DFT results

compound & space group & theory & cell volume per atom [Å^3/atom] & experimental value \\
\hline
As$_{2}$Se$_{3}$ & C2/m, monoclinic & PBE+D3(BJ) & 22.8 & volume = 23.13 Å³/atom (diffraction) \\
α-cristobalite SiO$_{2}$ & - & PBE & 15.4 & volume = 14.35 Å³/atom (diffraction) \\
CuZnS$_{2}$ & P3m1, trigonal & PBE & 18.9 & - \\
Na$_{2}$Se$_{3}$ & Cmc2$_{1}$, orthorhombic & vdW-DF-cx & 24.1 & - \\
SrPtSi & P213 & PBE & 23.3 & - \\
Hg2Zn3S4Se & R3m & r²SCAN & 22.7 & - \\
CdZn4S4Se & R3m & PBE & 21.9 & - \\
brezinaite (Cr$_{3}$S$_{4}$) & - & PET-OMat-S (machine-learned potential) & 16.5 & volume = 15.71 Å³/atom (diffraction) \\
K$_{2}$AgP & Cmcm, orthorhombic & PBEsol & 27.4 & volume = 28.14 Å³/atom (diffraction) \\
SnPbSi$_{4}$Ge$_{6}$ & Cm, monoclinic & SevenNet-0 (machine-learned potential) & 24.9 & - \\
ordered Sc$_{0.75}$Al$_{0.125}$In$_{0.125}$N & P2, monoclinic & r²SCAN & 11.3 & - \\
Y$_{3}$InN$_{4}$ & Pm$\bar{3}$m, cubic & rev-vdW-DF2 & 14.4 & - \\